DFT results

Cl replacing Te (Cl_Te) in Mo₂Se₃Te (space group P6̄m2) (1 in every 6 substituted) was studied in DD-r2SCANH, where its calculated occupied-unoccupied gap equals 0.000 eV and its maximum site-projected spin moment equals 0.179 Bohr magnetons.

A neutral Hf self-interstitial (Hfᵢ) in HfNbNiSi₂ (space group C2/m) (30-atom cell, chemical potentials of the pure elements) was studied in r²SCAN, where its E_form equals 5.08 eV.

a bcc elemental chromium(311) slab (8.9 Å thick) was studied in r²SCAN, where its average nearest-neighbor distance ⟨dNN⟩ equals 2.304 angstrom, its film thickness t from the outermost nuclear positions equals 8.099 angstrom and its min. internuclear distance equals 2.148 angstrom.

Within PBEsol, BaNi2P3 (space group P21/c) is found to have an atomic volume of 19.2 Å³ per atom.

Within LDA, Mg₂PdNi (space group P4/mmm) is found to have a density of states within about 0.4 eV of the Fermi energy of 0.365 states/eV per atom.

Ge substituting for Ga in In2GaAl3As6 (space group P1) (1 in 4) was studied in HSE06, where its calculated widest gap in the density of states around EF equals 1.061 eV and its calculated occupied-unoccupied gap equals 0.000 eV.

Within r²SCAN, Al replacing Ni (Al_Ni) in NbIrNiZn (space group I4̄m2) (1 in every 8 substituted) is found to have a density of states within about 0.4 eV of the Fermi energy of 0.542 states/eV per atom.

A neutral Ga-site vacancy (V_Ga) (site 2 of 3) in In₄Ga₃AlP₈ (space group Pm) (supercell of 32 atoms) was studied in HSE06 (remark: doubtful), where its calculated widest gap in the density of states around EF equals 1.385 eV, its M_tot per cell equals 0.499 Bohr magnetons and its maximum site-projected spin moment equals 0.100 Bohr magnetons.

Mg₅Zn (space group P4/mmm) was studied in HSE06 (remark: doubtful: it includes the strain energy of another functional's geometry), where its formation energy per atom equals 0.00 eV atom⁻¹.

Pb replacing Ga (Pb_Ga) (site 4 of 4) in Ga₄SeS₃ (space group P6̄m2) (1 in every 24 substituted) was studied in DD-RSH-CAM (remark: doubtful), where its calculated widest gap in the density of states around EF equals 0.978 eV.

Within r²SCAN, a Sc₂RuZn₂(110) slab (space group I4/mmm) (9.1 Å thick) is found to have a density of states within about 0.2 eV of the Fermi energy of 0.567 states/eV per atom.

Within BEEF-vdW, Cd replacing Ta (Cd_Ta) in Ba₄Ta₂O₉ (space group P6₃/m) (1 in every 4 substituted) is found to have a M_tot per cell of 3 Bohr magnetons and a maximum site-projected spin moment of 0.497 Bohr magnetons.

The (010) surface of Cs2TlAs (space group Amm2) (5.6 Å film) was studied in HLE16, where its electron affinity equals 1.10 eV.

Within r²SCAN, a neutral Au-site vacancy (V_Au) (site 1 of 4) in Au₄In₃Sb₃ (space group P3m1) (supercell of 30 atoms) is found to have a density of states within about 0.4 eV of the Fermi energy of 0.355 states/eV per atom.

UGeO₄ (space group I4₁/a) was studied in PBEsol, where its atomic volume equals 11.8 Å³ per atom. In the lab, it shows a volume of 12.09 Å³/atom (diffraction).

Sc₄Ag₂ZnCd (space group C2/m) was studied in LDA (remark: doubtful: it includes the strain energy of another functional's geometry), where its formation energy per atom equals -0.31 eV atom⁻¹.

Within r²SCAN, a neutral Ga self-interstitial (Gaᵢ) in SrAg₂GaSn (space group Imm2) (supercell of 25 atoms) is found to have a maximum displacement of a host atom from its unrelaxed position of 0.957 angstrom.

Within PBEsol+DMFT, a FePt₄Pd₄(100) slab (space group I4/mmm) (8.2 Å thick) is found to have a largest long-lived d-shell local moment in the paramagnetic state of 3.037 Bohr magnetons and a largest instantaneous d-shell magnetic moment of 3.152 Bohr magnetons.

Within optB88-vdW, an Ag₃SF₂(010) slab (space group Immm) (4.9 Å thick) (remark: doubtful: it includes the strain energy of another functional's geometry) is found to have a surface energy of 0.49 J/m².

A neutral S-on-C antisite defect (S_C) (next to 6 Zr) in HfZrCS (space group P3̄m1) (supercell of 32 atoms) was studied in rev-vdW-DF2, where its density of states within about 0.4 eV of the Fermi energy equals 0.276 states/eV per atom.

A neutral Te-site vacancy (V_Te) (next to 6 Sb) in a sheet of GST-124 (supercell of 28 atoms) was studied in PBEsol (remark: doubtful), where its electron work function equals 4.84 eV.

Neutral H at an interstitial site (Hᵢ) in MnFe₅CoNi (space group Immm) (supercell of 32 atoms) was studied in r²SCAN, where its density of states within about 0.4 eV of the Fermi energy equals 0.653 states/eV per atom, its spin polarisation near the Fermi level equals -46.56 %, its M_tot per cell equals 77.45 Bohr magnetons and its maximum site-projected spin moment equals 3.051 Bohr magnetons.

Within PET-MAD-S 1.6+D3(BJ) (machine-learned potential), ZnAs2F12 (space group P-1) is found to have a lowest zone-centre optic mode frequency (negative when imaginary) of 66.43 1/cm.

YNiF₅ (space group C2/c) was studied in HSE06 (remark: not the ground state), where its maximum site-projected spin moment equals 1.805 Bohr magnetons.